{"formula": "W₂MoO₉", "sg": "P2", "xc": "HSE", "calculated band gap [eV]": 3.6}
{"formula": "ScTi₂VN₂", "sg": "Amm2", "xc": "r²SCAN", "calculated band gap [eV]": 0.0}
{"formula": "CrTaO₄", "sg": "P2/m", "xc": "r2SCAN+U", "calculated band gap [eV]": 1.5, "measured": "CrTaO4 (alloy, P42/mnm): band gap 2.82 eV (UV-vis diffuse reflectance)"}
{"formula": "Na11AgAl4F24", "sg": "R3", "xc": "TASK", "calculated band gap [eV]": 6.7}
{"formula": "AlS", "sg": "C2/m", "xc": "HSE", "calculated band gap [eV]": 2.2}
{"formula": "BaAu₂SnS₄", "sg": "I222", "xc": "HSE", "calculated band gap [eV]": 1.5}
{"formula": "orthorhombic ZnGeN2", "sg": "Pna21", "xc": "r²SCAN", "calculated band gap [eV]": 2.3, "measured": "band gap 3.2 eV (powder, diffuse reflectance at room temperature)"}
{"formula": "Sb₂TeS₂", "sg": "R3m", "xc": "HSE", "calculated band gap [eV]": 1.1}
{"formula": "Be4SiO3N2", "sg": "I-4m2", "xc": "HSE", "calculated band gap [eV]": 5.8}
{"formula": "ordered Mg₀.₅Hg₀.₅S", "sg": "P-4m2", "xc": "HSE", "calculated band gap [eV]": 2.1}
{"formula": "WOs₂Ir", "sg": "Cmcm", "xc": "r²SCAN", "calculated band gap [eV]": 0.0}
{"formula": "LaYAl₂O₆", "sg": "Pmn2₁", "xc": "HSE", "calculated band gap [eV]": 6.4}
{"formula": "NaAlO₂", "sg": "Ia-3d", "xc": "r²SCAN", "calculated band gap [eV]": 4.1}
{"formula": "RbInS₂", "sg": "C2/c", "xc": "GW (G0W0 from r2SCAN)", "calculated band gap [eV]": 4.0}
{"formula": "K₃SbS₃", "sg": "P2₁3", "xc": "HSE", "calculated band gap [eV]": 3.5}
{"formula": "Si3As4", "sg": "C2/m", "xc": "HSE", "calculated band gap [eV]": 1.0}
{"formula": "Zn₂InPSe₂", "sg": "P3m1", "xc": "DD-r2SCANH with spin-orbit coupling", "calculated band gap [eV]": 2.0}
{"formula": "BaIn4Se7", "sg": "Pmn21", "xc": "HSE", "calculated band gap [eV]": 2.1}
{"formula": "Ga₂GeSe", "sg": "R3m", "xc": "HSE", "calculated band gap [eV]": 0.0}
{"formula": "BaSrRuH₆", "sg": "F-43m", "xc": "HSE", "calculated band gap [eV]": 3.4}
{"formula": "LuBr₃", "sg": "R-3c", "xc": "HSE", "calculated band gap [eV]": 5.0}
{"formula": "ThTeSe₂", "sg": "Pm", "xc": "HSE", "calculated band gap [eV]": 1.3}
{"formula": "Li₃Y₂AlN₄", "sg": "P-3m1", "xc": "HSE", "calculated band gap [eV]": 2.6}
{"formula": "CaHf₅TiTaCo₇Sb₇As", "sg": "R3m", "xc": "r²SCAN", "calculated band gap [eV]": 0.3}